With r2SCAN meta-GGA, we obtain for KGaSiO<sub>4</sub> (P31c) a computed E<sub>g</sub> (direct) of 4.68 eV.
Calculations on Cm<sub>2</sub>AuP<sub>2</sub>O (C2/m) with HSE06 hybrid DFT yield a computed E<sub>g</sub> (direct) of 0.18 eV.
With HSE06 hybrid DFT, we obtain for Cs<sub>2</sub>AgScBr<sub>6</sub> (Fm-3m) a computed E<sub>g</sub> (direct) of 4.30 eV and a bandgap calculated with spin–orbit coupling (SOC) of 4.05 eV.
With HSE06 hybrid DFT, we obtain for Rb<sub>3</sub>OI (P6<sub>3</sub>/mmc) a computed E<sub>g</sub> (direct) of 1.87 eV, a bandgap calculated with spin–orbit coupling (SOC) of 1.87 eV and a computed minimum direct band gap with spin-orbit coupling of 1.87 eV.
Calculations on FrCmCl<sub>4</sub> (P-1) with HSE06 hybrid DFT yield a computed E<sub>g</sub> (direct) of 5.97 eV and a bandgap calculated with spin–orbit coupling (SOC) of 5.44 eV.
Calculations on Cs<sub>3</sub>PdO<sub>2</sub> (Pnnm) with HSE06 hybrid DFT yield a computed E<sub>g</sub> (direct) of 1.80 eV.
Calculations on Y<sub>3</sub>O<sub>3</sub>S (R-3) with GW (G0W0 from r2SCAN) yield a computed E<sub>g</sub> (direct) of 2.18 eV, a quasiparticle renormalization factor Z at the VBM of 0.76, a QP weight at the CBM of 0.79, a bandgap calculated with spin–orbit coupling (SOC) of 1.83 eV and a computed minimum direct band gap with spin-orbit coupling of 2.18 eV.
With HSE06 hybrid DFT, we obtain for CsAgHBr<sub>3</sub> (C2/m) a computed E<sub>g</sub> (direct) of 3.70 eV and a bandgap calculated with spin–orbit coupling (SOC) of 3.58 eV.
With r2SCAN+U, we obtain for Li2MgCoCl6 (R3) a computed E<sub>g</sub> (direct) of 3.37 eV.
With HSE06 hybrid DFT, we obtain for Rb<sub>2</sub>HgMnCl<sub>6</sub> (Fm-3m) a computed E<sub>g</sub> (direct) of 1.74 eV and a bandgap calculated with spin–orbit coupling (SOC) of 1.72 eV.
Calculations on CuCo<sub>2</sub>FeCr<sub>8</sub>S<sub>16</sub> (R3m) with HSE06 hybrid DFT yield a computed E<sub>g</sub> (direct) of 1.36 eV.
With HSE06 hybrid DFT, we obtain for Ge<sub>2</sub>As<sub>2</sub>Te<sub>5</sub> (P-3m1) a computed E<sub>g</sub> (direct) of 0.59 eV, a bandgap calculated with spin–orbit coupling (SOC) of 0.35 eV and a computed minimum direct band gap with spin-orbit coupling of 0.40 eV.
With r2SCAN+rVV10, we obtain for Rb3DyCl6 (P21/c) (remark: 4f levels left out) a computed E<sub>g</sub> (direct) of 6.09 eV.
Calculations on C<sub>14</sub>H<sub>18</sub>BrNO<sub>3</sub> (P-1) with HSE06 hybrid DFT yield a computed E<sub>g</sub> (direct) of 3.56 eV and a bandgap calculated with spin–orbit coupling (SOC) of 3.52 eV.
Calculations on C10H12N2O4S (P-1) with HSE06 hybrid DFT yield a computed E<sub>g</sub> (direct) of 3.64 eV and a bandgap calculated with spin–orbit coupling (SOC) of 3.54 eV.
With HSE06 hybrid DFT, we obtain for Ba<sub>2</sub>YbTaO<sub>6</sub> (I4/m) a computed E<sub>g</sub> (direct) of 5.03 eV.
With HSE06 hybrid DFT, we obtain for CsRbCu2S2 (P21/m) a computed E<sub>g</sub> (direct) of 2.65 eV and a bandgap calculated with spin–orbit coupling (SOC) of 2.64 eV.
With HSE06 hybrid DFT, we obtain for Ba<sub>3</sub>Fe<sub>2</sub>Ge<sub>4</sub>O<sub>14</sub> (C2) a computed E<sub>g</sub> (direct) of 3.80 eV.
With HSE06 hybrid DFT, we obtain for SrCaW<sub>2</sub>O<sub>8</sub> (I-4m2) a computed E<sub>g</sub> (direct) of 6.09 eV, a bandgap calculated with spin–orbit coupling (SOC) of 6.09 eV and a computed minimum direct band gap with spin-orbit coupling of 6.09 eV.
With HSE06 hybrid DFT, we obtain for Ba3TeO6 (P21/c) a computed E<sub>g</sub> (direct) of 5.30 eV, a bandgap calculated with spin–orbit coupling (SOC) of 5.19 eV and a computed minimum direct band gap with spin-orbit coupling of 5.31 eV.
With HSE06 hybrid DFT, we obtain for CaZnF4 (P21/c) a computed E<sub>g</sub> (direct) of 7.43 eV and a bandgap calculated with spin–orbit coupling (SOC) of 7.36 eV.
With HSE06 hybrid DFT, we obtain for LuBiO4 (P21/c) a computed E<sub>g</sub> (direct) of 2.16 eV, a bandgap calculated with spin–orbit coupling (SOC) of 2.15 eV and a computed minimum direct band gap with spin-orbit coupling of 2.18 eV.
Calculations on Ni5(TeO3)4Br2 (C2/c) with HSE06 hybrid DFT yield a computed E<sub>g</sub> (direct) of 3.98 eV and a bandgap calculated with spin–orbit coupling (SOC) of 3.91 eV.
With HSE06 hybrid DFT, we obtain for zircon LuVO<sub>4</sub> a computed E<sub>g</sub> (direct) of 4.48 eV and a bandgap calculated with spin–orbit coupling (SOC) of 4.48 eV. As measured, it has a band gap of 3.87 eV (luminescence excitation spectra) and a band gap of 3.8 eV (single crystal).
Calculations on ScCrPoO6 (P-31c) with HSE06 hybrid DFT yield a computed E<sub>g</sub> (direct) of 1.69 eV and a bandgap calculated with spin–orbit coupling (SOC) of 1.68 eV.
Calculations on Sb<sub>2</sub>O(SO<sub>4</sub>)<sub>2</sub> (P4<sub>1</sub>2<sub>1</sub>2) with HSE06 hybrid DFT yield a computed E<sub>g</sub> (direct) of 5.83 eV, a bandgap calculated with spin–orbit coupling (SOC) of 5.52 eV and a computed minimum direct band gap with spin-orbit coupling of 5.69 eV.
Calculations on Sr3ZnSb2O9 (P-3m1) with HSE06 hybrid DFT yield a computed E<sub>g</sub> (direct) of 2.67 eV, a bandgap calculated with spin–orbit coupling (SOC) of 2.50 eV and a computed minimum direct band gap with spin-orbit coupling of 2.66 eV.
Calculations on KBa<sub>2</sub>Nb<sub>3</sub>O<sub>10</sub> (P4/mmm) with HSE06 hybrid DFT yield a computed E<sub>g</sub> (direct) of 3.24 eV and a bandgap calculated with spin–orbit coupling (SOC) of 2.83 eV.
Calculations on NaAuUTe<sub>3</sub> (Cmcm) with HSE06 hybrid DFT yield a computed E<sub>g</sub> (direct) of 1.30 eV.
With HSE06 hybrid DFT, we obtain for Cu<sub>2</sub>TiS<sub>3</sub> (Cmc2<sub>1</sub>) a computed E<sub>g</sub> (direct) of 1.10 eV and a bandgap calculated with spin–orbit coupling (SOC) of 0.92 eV.
With HSE06 hybrid DFT, we obtain for Ba2CdPoO6 (Fm-3m) a computed E<sub>g</sub> (direct) of 0.89 eV, a bandgap calculated with spin–orbit coupling (SOC) of 0.90 eV and a computed minimum direct band gap with spin-orbit coupling of 0.90 eV.
Calculations on CsTlWCl<sub>6</sub> (P312) with HSE06 hybrid DFT yield a computed E<sub>g</sub> (direct) of 1.29 eV.